Formula; Symmetry; System; Theory; Remark; Formation energy [eV/atom]; measured
Hg6SeTe5; Cm; -; PBEsol; -; -0.18; -
AlRu2Ta; P4/mmm, tetragonal; -; PET-MAD-S 1.6 (machine-learned potential); -; -0.74; -
Ti2ZnMgO6; R3, rhombohedral; -; SevenNet-0 (machine-learned potential); -; -2.71; -
In3AlHg2Se8; C2, monoclinic; -; PBEsol; -; -0.49; -
Zr2CSn MAX phase; P6_3/mmc, hexagonal; -; r2SCAN; doubtful: it includes the strain energy of another functional's geometry; -0.92; -
Sn2Pb3Se3S2; Cm, monoclinic; -; r2SCAN; -; -0.56; -
Mn2YGeC; Cmcm, orthorhombic; -; PET-OMat-S (machine-learned potential); -; -0.47; -
Al2PAs; R3m; -; LDA; doubtful: it includes the strain energy of another functional's geometry; -0.55; -
HfZrSe3Te; Pm; sheet, 1 layer; r2SCAN+rVV10; doubtful: it includes the strain energy of another functional's geometry; -1.34; -
zirconium diphosphide; Pnma, orthorhombic; -; revPBE; doubtful: it includes the strain energy of another functional's geometry; -0.94; -
SnSb2S2Te2; R3m, rhombohedral; -; PET-OMAD-S (machine-learned potential); doubtful: it includes the strain energy of another functional's geometry; -0.21; -
Si3C2Ge; Imm2, orthorhombic; -; MACE-MPA-0 (machine-learned potential); -; 0.13; -
Ga2Cd2ZnGeO8; Cm, monoclinic; -; PBE; -; -1.45; -
Ga2AlPAs2; Cm; -; PBEsol; -; -0.38; -
Al2CS; R3m, rhombohedral; -; PBEsol; -; -0.44; -
CdCl2-type CdBr2; R-3m; -; PBE+D3(BJ); -; -1.08; formation enthalpy -316.2 kJ/mol (C19, 298.15 K)
FeB-type NiY; -; -; PBEsol; doubtful: it includes the strain energy of another functional's geometry; -0.42; -
Hf2In2O7; C2/m, monoclinic; -; PBEsol; doubtful: it includes the strain energy of another functional's geometry; -2.49; -
vacancy-ordered double perovskite rubidium hexachlorostannate; -; -; r2SCAN; -; -1.76; formation enthalpy -1529 kJ/mol (powder, 298 K, solution calorimetry)
Sc2Se2Te; I-4m2, tetragonal; -; PBEsol; -; -1.30; -
Ru4GeSn3; R3, rhombohedral; -; AM05; -; -0.12; -
Mo2ZrHfS8; Pm, monoclinic; -; r2SCAN+rVV10; doubtful: it includes the strain energy of another functional's geometry; -1.26; -
Al4WTi; Amm2, orthorhombic; -; PBE; -; -0.21; -
NiPd; Pmmn, orthorhombic; -; SevenNet-0 (machine-learned potential); -; 0.06; -